First-principles data

* ordered Na0.5Li0.5C (Imm2), +3% biaxial strain in the (010) plane: GW (G₀W₀@PBE) theoretical band gap 5.7 eV
* cubic BZO, +2.25% shear strain between [001] and [110]: HSEsol theoretical band gap 4.5 eV [experiment: unstrained BaZrO3 (perovskite, Pm-3m): band gap = 5.0 eV (powder, optical spectroscopy)]
* InBSbAs (Pmm2): HSEsol theoretical band gap 0.0 eV
* Sr2BiTaO6 (R-3), +1% biaxial strain in the (0001) plane: DFT-PBEsol theoretical band gap 2.3 eV
* GeSi3O8 (Pmmm), +0.8% biaxial strain in the (001) plane: GLLB-SC theoretical band gap 6.2 eV
* TaCrAlC (P-3m1): DFT (r2SCAN) theoretical band gap 0.0 eV
* HgZnTe2 (R3m), +2% biaxial strain in the (0001) plane: DFT-PBEsol theoretical band gap 0.0 eV
* Na2HgSiO4 (C2221): DFT (LDA) theoretical band gap 1.6 eV
* β-gallium(III) nitride: hybrid DFT (HSE06) theoretical band gap 2.8 eV [experiment: band gap = 3.28 eV (zinc blende, direct)]
* thortveitite-type cadmium pyroarsenate: HSE06@PBE theoretical band gap 3.4 eV
* PtS2 (Pa-3): GFN1-xTB (tight binding) theoretical band gap 0.0 eV [experiment: PtS2 (P-3m1): band gap = 0.95 eV (layer-type structure)]
* Al7P3As2Sb2 (R3m), -1.5% biaxial strain in the (0001) plane: DFT-PBEsol (remark: doubtful: the gap is so narrow that the bands may be crossed or inverted) theoretical band gap 0.0 eV